DFT results

Our DFT code (PBEsol) predicts that Si: the Si(001) surface with 2 Br and 2 Si added, structure 285ce1 has a ΔE vs. initial structure of -0.03 eV.

r2SCAN+rVV10 gives Cu(NH₃)Cl (space group I2₁3) an average volume per atom of 11.8 Å^3/atom. Experiment gives it a volume of 12.41 Å³/atom (146 K, diffraction).

DFT (r2SCAN) predicts that KNaLaTaO₅ (space group P4/nmm) has a ΔHf of -3.00 eV per atom.

DFT (r2SCAN) gives LiSiBO₄ (space group C222₁) a D_calc of 2.78 g/cc and a cohesive energy per atom of 6.12 eV per atom.

DFT (r2SCAN) gives KBa₂VO₅ (space group I4/mcm) a D_calc of 4.66 g/cc, an energy relative to competing phases of 58 meV per atom and a cohesive energy per atom of 5.44 eV per atom.

DFT (r2SCAN) gives a neutral vacant In site in calcite-type InBO₃ (space group R-3c) (in the indium-rich limit) a ΔEf of 10.67 eV.

PBE phonon scattering with HSE06-matched bands in an energy-diffusion equation predicts that AlIn₃As₃P (thickness 0.5 um, dopant conc. 1E+15 cm-3) has a drift velocity of electrons at breakdown of 0.474 10⁷ cm/s.

Our DFT code (PBE) gives TiC/1.8 nm HfO₂/0.7 nm SiO₂ gate stack (oxygen plane: 3 N, contact plane: 4 Al, 2nd plane: 2 B) a Vth of 0.179 V, a log₁₀ of the gate current density Jg of -3.35 A/cm², an effective work function of the gate electrode (Φm,eff) of 4.38 eV and an ideal work of separation of 5.59 J/m^2.

DFT (r2SCAN) predicts that SbO(PO4) (space group C2/c) has a D_calc of 4.43 g/cc, an energy relative to competing phases of -105 meV per atom and a cohesive energy per atom of 4.82 eV per atom.

VASP (RPBE) gives the (111)-oriented platinum surface a d-band centroid of -1.98 eV, an energy change of the most favourable swap with the second atomic layer of 0.00 eV, a height of OH above the scaling line of 0.29 eV and an overpotential for O₂ reduction of 0.635 V.

r2SCAN+rVV10 gives a (100) slab of AcPtSn (space group P2₁/c) a γ_surf of 0.86 J/m^2.

DFT (PBEsol) predicts that (GeSi)(Si) (thickness 1.38 um, dopant conc. 2E+15 cm-3) has a ΔEf relative to the binaries of 7.9 meV per atom.

the study of a defect (r2SCAN, against HSE06's band edges) predicts that H in an interstitial position in double perovskite Cs₂AgInF₆ has an E_form (mid-gap Fermi level, growth conditions favoring the defect) of 1.67 eV and a formation energy of H_i⁺ at the VBM of -0.65 eV.

DFT (r2SCAN) gives ThSi₂PoO₈ (space group I-4m2) an energy gain upon hole self-trapping of 0.67 eV and an energy of the self-trapped hole level above the valence band maximum of 2.04 eV.

r2SCAN+rVV10 gives ThZrSn (space group I4/mmm) a ΔHf of -0.55 eV per atom.

DFT (r2SCAN) gives a (11-21) slab of Ba₂PtGe₃ (space group P6/mmm) a γ_surf of 0.75 J/m^2.

HSE (25% exact exchange in Si, 33% in Ge) gives Ge, doped with 10^20.44 cm⁻³ Ga and 10^20 cm⁻³ Sn, grown at 900 °C an acceptor ionization energy EA of 0.00983 eV.

DFT (r2SCAN) gives LuMo₆Se₈ Chevrel phase a D_calc of 7.52 g/cc, a cohesive energy per atom of 4.69 eV per atom and a DOS(EF) of 0.487 per eV per atom.

hybrid DFT (HSE06) predicts that K₃Cu₃Se₂S (space group Cmcm) has a theoretical Eg (direct) of 1.53 eV.

DFT (PBEsol) predicts that TiRe₄OsN₂ (space group P3m1) has a magnetic moment per atom of 0.00 μB/atom.

Our DFT code (r2SCAN) gives Pt on 1-plane Si on GaP(110) an electron barrier height of 1.25 eV.

r2SCAN+rVV10 predicts that LiSr2NI2 (space group P-3m1) has a magnetic moment per atom of 0.00 μB/atom.

HSE (33% exact exchange) defect energies with PBEsol corrections in mass action gives Zn-doped (10^17.5 cm⁻³) GaAs alloyed with 50% GaSb and grown at 550 °C with an anion share of 0.3 a log₁₀(p/cm⁻³) of 17.45.

VASP (PBEsol) predicts that ScCo (B2) at Co richness 0.3 has a percentage of exposed {100} facets of 62.7 %, an averaged work function of 3.31 eV and a mean value of the surface stress of 0.773 N/m.

r2SCAN+rVV10 predicts that a (01-12) slab of delafossite AgAlO₂ (space group R-3m) has a VBM depth below vacuum of 5.33 eV.

DFT (r2SCAN) gives HfO2: polar orthorhombic HfO2 with 1 Sr and 2 H added, and 1 Hf and 1 O removed, in charge state +1, structure bf0c77 a ΔE vs. initial structure of -1.41 eV.

DFT (r2SCAN) predicts that a (10-13) slab of Mg₃Au (space group P6₃/mmc) has a workfunction of 3.85 eV.

DFT (r2SCAN) predicts that Sr3V2O8 (space group R-3m) has a D_calc of 4.48 g/cc, an energy relative to competing phases of -89 meV per atom and a cohesive energy per atom of 5.99 eV per atom.

DFT (r2SCAN) gives Li2ZnCl4 (space group Cmmm) a ΔHf of -1.76 eV per atom.

r2SCAN+rVV10 gives RaCaSbH (space group P4/nmm) a D_calc of 5.65 g/cc, an energy relative to competing phases of 19 meV per atom and a cohesive energy per atom of 3.25 eV per atom.

DFT (PBE) predicts that the (0001) surface of CsAu4Sn5 (space group P-6m2) (another cut) has a γ_surf of 0.37 J/m^2.

DFT (r2SCAN) gives a (10-10) slab of MgTiO₂ (space group P6₃/mmc) a γ_surf of 1.72 J/m^2.